First-principles data

When ZnMn2TiO6 (R3) (-0.75% biaxial strain in the (0001) plane) is calculated with DFT-HSE06, the average volume per atom is 10.2 Å³ per atom.
We ran PET-MAD-S 1.6 (machine-learned potential) on MgN4Sc2Sn (Pmm2) (remark: without LO-TO splitting) and found that its maximum zone-center phonon frequency (no LO-TO splitting) is 649 cm-1.
When orthorhombic beryllium silicon nitride (Pna21) ((001)-plane biaxial strain: +0.75%) is calculated with DFT-r2SCAN, the conduction-band effective mass is 0.48 m_e.
When AgLa4S7 (C2/m) is calculated with DFT-PBEsol, the enthalpy of formation is -1.81 eV/atom.
When ZrN (P-62m) is calculated with DFT-r2SCAN, the mass density is 6.620 g cm⁻³, the mean nearest-neighbor separation is 2.219 Å, the lattice parameter a is 5.477 Å, the c-axis length is 3.048 Å and the average N-site bond length (5 nearest neighbors) is 2.249 Å. In the lab, ZrN (cubic, Fm-3m) shows a density of 7.09 g/cm³ (298 K).
When Co2HfRu2Sc2Ti (P4mm) is calculated with PBEsol+DMFT, the largest screened d-shell local moment in the paramagnetic phase is 0.267 μ_B, the instantaneous d-shell moment (maximum over sites) is 1.577 μ_B and the quasiparticle mass renormalisation is 1.423.
When ZrPd2Ge3 (I4/mmm) is calculated with DFT-r2SCAN, the mass density is 8.213 g cm⁻³, the mean nearest-neighbor separation is 2.524 Å, the lattice parameter a is 4.070 Å, the c-axis length is 25.48 Å and the average distance from the Pd site to the atoms in its nearest-neighbour shell is 2.452 Å.
When BaLiSSe2Y (Cmcm) (lattice fixed to that of BaScLiSSe2) is calculated with DFT-r2SCAN, the conduction-band effective mass is 0.44 m_e.
When InNi2 (Cmcm) is calculated with mBEEF, the electronic DOS in a window of about ±0.2 eV centered on the Fermi energy is 0.718 states/eV per atom and the relative total energy (P63/mmc phase taken as zero) is -20.58 meV/atom.
We ran DFT (LDA) on SSe5Sn2Ti (P3m1) (lattice fixed to that of HfSn2SSe5) (remark: doubtful: the gap is so narrow that the bands may be inverted) and found that its conduction-band effective mass is 0.30 m_e.
We ran SOGGA11 on pyrite-type tin(IV) oxide (Pa-3) and found that its average volume per atom is 11.2 Å³ per atom. Experimentally, SnO2 (P42/mnm) has a volume of 11.92 Å³/atom (diffraction).
When BrCaPSr (R3m) is calculated with DFT-r2SCAN, the elastic stiffness coefficient c13 is 19.14 GPa, the elastic stiffness coefficient c33 is 53.21 GPa, the elastic stiffness coefficient c44 is 18.53 GPa, the ν_H is 0.244, the longitudinal wave velocity of the polycrystalline aggregate is 4.362 km s⁻¹ and the polycrystalline transverse sound velocity is 2.539 km s⁻¹.